Calculated properties

| formula | space group | theory | energy of formation [eV/atom] | expt. |
|---|---|---|---|---|
| magnesium hafnate | R3̄ | HSE06 | -3.25 | - |
| Ga₈SbP₇ | F4̄3m | r2SCAN | -0.45 | - |
| RbCd4P3 | R-3m | r2SCANh | -0.31 | - |
| LiTaO3 | Pnma | r2SCAN | -2.83 | LiTaO3 (rhombohedral, R3c): formation enthalpy = -1416 kJ/mol (powder, 298 K, oxide melt solution calorimetry with thermochemical cycle) |